Computed values

When a slab model of the (001) surface of palladium diarsenide (approx. thickness 9 Å, P instead of the outermost As) is calculated with PBEsol, the mean distance to the nearest neighbour is 2.329 Å, the height between the outermost atoms is 5.906 Å and the distance from a replaced site to the nearest atom of the rest of the film is 2.280 Å.

When a two-dimensional (2D) nanosheet of S6SnTaZr is calculated with PBEsol, the density of states within about 0.4 eV of the Fermi level is 0.261 states/eV per atom.

We ran HSE06@PBE on GeO4Si (100) (Pmn21) (5.6 Å thick film) and found that its electron affinity is 4.65 eV.

When a neutral vacancy on the Hf sublattice (V_Hf) in HfReSi (P31m) (cell size N_atoms = 27) is calculated with r2SCAN, the mean outward shift of the defect site's first shell of neighbours is -0.062 Å and the largest shift of a host atom is 0.186 Å.

We ran PBEsol on AlCNbTi (11-20) (P-6m2) (6.1 Å thick film) and found that its work function is 3.47 eV.

We ran PBE on tungsten dioxide (P21/c) and found that its density is 11.65 g/cm³, its mean distance to the nearest neighbour is 2.044 Å, its lattice constant a is 4.854 Å, its lattice constant b is 4.566 Å, its lattice constant c is 5.761 Å and its β of the conventional cell is 105.5 °. Measurements on WO2 (P21/c) find a density of 10.82 g/cm³ (monoclinic, X-ray density) and a = 5.575, b = 4.9, c = 5.663 Å (polycrystal, powder X-ray diffraction, on the paper's own axes).

When Mo2Ta2W3 (Fmm2) is calculated with PET-OMat-S (machine-learned potential), the shear modulus (Hill average) is 96.36 GPa, the Young's modulus (Hill average) is 256.2 GPa and the Poisson's ratio (Hill average) is 0.329.

We ran PBE+D3(BJ) on KLi2NaTe2 (110) (Pmma) (9.3 Å thick film) (remark: doubtful: it includes the strain energy of another functional's geometry) and found that its surface energy is 0.49 J/m².

We ran PBE on KAlMo2O8 (P-3m1) and found that its lattice constant a is 5.602 Å, its lattice constant c is 7.327 Å, its density is 3.218 g/cm³, its mean distance to the nearest neighbour is 1.871 Å and its shortest distance between two atoms is 1.724 Å. As measured, it has a = 5.545, c = 7.07 Å (X-ray diffraction) and a density of 3.4 g/cm³ (X-ray density).

When Cd3O4Zn (P-43m) is calculated with AM05, the volume is 14.9 Å³ per atom.

When a Br atom occupying a S lattice site (Br_S) (next to 3 Sb and 3 Sn) in a sheet of BiS4SbSn (1 of 16 replaced) is calculated with PBEsol, the work function is 4.86 eV.

When neutral interstitial B (B_i) in Si4TiZr (F222) (36 atoms per supercell, pure elements as reference) is calculated with r2SCAN (remark: doubtful: it includes the strain energy of another functional's geometry), the formation energy is -0.02 eV.